Computed values

Zn5Al2S8 [I-4m2, tetragonal] / PBEsol / hole effective mass (harmonic mean over directions) 0.555 mₑ / arithmetic mean of the Voigt and Reuss shear moduli 32.19 GPa / Young's modulus (Voigt–Reuss–Hill average) 82.71 GPa / single-crystal elastic constant C11 111.5 GPa / single-crystal elastic constant C12 27.79 GPa
TiV2Ru [F-43m, cubic], at a pressure of 9 GPa / PBEsol (remark: without LO-TO splitting) / maximum zone-center phonon frequency (no LO-TO splitting) 307 cm-1
CsRbI2 [P4/mmm, tetragonal] / r2SCAN / formation energy -1.86 eV atom⁻¹
AsS2 [C2/m, monoclinic] / PBEsol+D3(BJ) (remark: without LO-TO splitting) / maximum zone-center phonon frequency (no LO-TO splitting) 467 cm-1
TiMo2NbC4 [Pmm2, orthorhombic] / r2SCAN / formation energy -0.43 eV atom⁻¹
HfZr3B4 [Cm, monoclinic] / PBEsol / cell volume per atom 13.1 A^3/atom
Cu2Ga2Se3S [C2, monoclinic] / HSE06 / lowest optical phonon frequency at Γ (imaginary shown as negative) 66.02 cm-1
ZrV5Au2 [P-4m2, tetragonal] / r2SCAN / density of states within about 0.4 eV of the Fermi energy 1.229 states/eV per atom / maximum phonon frequency at Γ (simulation cell) 286.3 cm-1 / ΔE_mix vs. Pm-3n V3Au and Pm-3n Zr3Au 70.79 meV per atom
InAl3P3As [Amm2, orthorhombic], at a pressure of 0.5 GPa / HSE06 / calculated minimum direct band gap 1.794 eV
InAlTe2 [I4/mcm] / PET-OMAD-S (machine-learned potential) / cell volume per atom 28.9 A^3/atom
BaPdCdGa [R3m, rhombohedral], under uniaxial strain of +2% in the [0001] direction / vdW-DF3-opt2 / density of states within about 0.2 eV of the Fermi energy 0.649 states/eV per atom / average v_F 4.643 10⁵ m/s
In3GaAs4 [Pmm2, orthorhombic] / HSE06 / calculated band gap 0.51 eV; vs experiment: In0.75Ga0.25As (alloy, F-43m): band gap = 0.57 eV (12 K, band-to-band photoluminescence peak)